1. CuNiRu (space group Fmm2), at 10 GPa: GGA-PBE atomic volume 12.0 Å³ per atom
2. LaScTe3 (space group P3m1): PBE+D3(BJ) atomic volume 37.9 Å³ per atom
3. Ge2Si2TiW (space group C2): PET-OMat-S (machine-learned potential) atomic volume 14.8 Å³ per atom
4. Al3O7Ta (space group C2221): GGA-PBEsol atomic volume 10.0 Å³ per atom
5. CN3Nb2Ta2 (space group I4/mmm), (001) in-plane biaxial strain of -1.5%: PET-OMAD-S (machine-learned potential) atomic volume 10.4 Å³ per atom
6. ordered Na0.5Li0.5CuO2 (space group P-1), (010) in-plane biaxial strain of +1.5%: MACE-MPA-0 (machine-learned potential) atomic volume 11.3 Å³ per atom
7. lead zirconate (space group Amm2), -1% [010] uniaxial strain: r²SCAN atomic volume 14.6 Å³ per atom [experiment: unstrained PbZrO3 (Amm2): volume = 14.36 Å³/atom (diffraction)]
8. KBiO2 (space group R-3m), at 5 GPa: PBE+D3 atomic volume 16.7 Å³ per atom [experiment: KBiO2 (C2/c) at ambient pressure: volume = 18.92 Å³/atom (diffraction)]